First-principles data

monoclinic C₂I₄O₂Pt₂ (space group C2/c, monoclinic), (010) biaxial strain, ε = +1.6% / r2SCAN+D3(BJ) / longest distance from O to its first shell of neighbours: 1.137 Å / strain normal to the (010) plane: -1.720 %
orthorhombic Si₄H₁₁NO₂Te (space group Pmn2₁, orthorhombic) / TPSS (remark: doubtful) / hole mass (harmonic mean over directions): 5.393 m_e
cubic AuPAs (space group P2₁3, cubic) / PBEsol (remark: without LO-TO splitting) / highest zone-center phonon frequency: 325 cm⁻¹
Np2Pt2In (space group P4/mbm) / r2SCAN (remark: not the ground state) / theoretical band gap: 0.00 eV
trigonal Hf₃Zr₂VN₆ (space group P3m1, trigonal), (0001) biaxial strain, ε = +2% / PBEsol+DMFT / theoretical band gap: 0.00 eV
gamma-Li₃PO₄, (010) biaxial strain, ε = +3% / PBEsol / energy relative to the unstrained cell: 6.192 meV/atom / mean in-plane stress, positive in tension: 3.366 GPa
trigonal InAlPAs (space group P3m1, trigonal) / PET-OMat-S (machine-learned potential) / shear modulus (Hill average): 32.70 GPa / Young's modulus (Hill average): 83.33 GPa / elastic constant C11: 106.5 GPa / elastic constant C12: 42.75 GPa / elastic constant C13: 31.74 GPa / elastic constant C33: 128.6 GPa
alpha-Zn₃P₂ (space group P4₂/nmc, tetragonal), (001) biaxial strain, ε = -3% / revPBE0 / theoretical smallest direct gap: 1.692 eV [experiment: unstrained Zn3P2 (P42/nmc): band gap = 1.5 eV]
defect chalcopyrite CdAl2Se4 (space group I-4), +0.8% biaxial strain in the (001) plane / r2SCAN / volume: 26.2 Å³ per atom [experiment: unstrained CdAl2Se4 (I-4): volume = 25.20 Å³/atom (diffraction)]
rhombohedral KTiTe₂ (space group R3m, rhombohedral) / r2SCAN+SOC / density of states within about 0.2 eV of the Fermi level: 0.449 states/eV per atom / largest spin moment on one atom: 0.937 μB / largest orbital moment on one atom, in size: 0.020 μB
orthorhombic FePbGe (space group Ima2, orthorhombic) / PBEsol / net magnetic moment: 0.55 μB per atom
orthorhombic Fe₃PtNi₄ (space group Pmmm, orthorhombic) / AM05 / density of states within about 0.2 eV of the Fermi level: 0.866 states/eV per atom / spin polarisation near the Fermi level: -57.08 % / largest spin moment on one atom: 2.788 μB
triclinic C₈H₆O₄S₂W (space group P1̄, triclinic) / r2SCAN+D3(BJ) / hole mass (harmonic mean over directions): 3.801 m_e
monoclinic Zn₃SnPb₂As₃Sb₃ (space group Cm, monoclinic) / PET-MAD-S 1.6 (machine-learned potential) / formation energy: -0.08 eV per atom
monoclinic GaSbO₄ (space group C2/m, monoclinic), [010], [001] shear strain component = +2.25% / r2SCAN / mean distance to the nearest neighbour: 1.903 Å / shortest distance from Ga to its first shell of neighbours: 1.819 Å / longest distance from Ga to its first shell of neighbours: 2.229 Å
CsZn2I5 (space group C2) / r2SCAN / elastic Debye temperature: 94.29 K
tetragonal FePd₆Pt (space group P4/mmm, tetragonal) / r2SCAN / volume: 14.7 Å³ per atom
NdGeSi (space group Cmcm) / MACE-MPA-0 (machine-learned potential) / bulk modulus: 72 GPa
tetragonal Al₂Te₃ (space group I4₁md, tetragonal) / MACE-MPA-0 (machine-learned potential) / bulk modulus: 18 GPa
monoclinic Ga₆PAs₅ (space group C2, monoclinic), +3% axial strain in the [100] direction / MVS / hole mass (harmonic mean over directions): 0.216 m_e
cubic PdFe (space group Pm3̄m, cubic) / LDA (remark: not the ground state) / density of states within about 0.2 eV of the Fermi level: 1.495 states/eV per atom / mean Fermi velocity: 2.656 10⁵ m/s / spin polarisation near the Fermi level: -87.20 % / largest spin moment on one atom: 3.032 μB [experiment: PdFe (CuAu (L1_0) type, ordered, P4/mmm): ordered moment = 2.9 μB (for Fe, extrapolated to 0 K, neutron diffraction and magnetization)]
Ni5Cu2Al7 (space group Cmmm) / OFR2 / density of states within about 0.4 eV of the Fermi level: 0.319 states/eV per atom
monoclinic HfTi₃Se₈ (space group C2/m, monoclinic), (001) biaxial strain, ε = -0.75% / PET-MAD-S 1.6 (machine-learned potential) / energy relative to the unstrained cell: 0.664 meV/atom / mean in-plane stress, positive in tension: -0.649 GPa
MgGeBi2 (space group P4/mmm) / HSE06 / theoretical band gap: 0.00 eV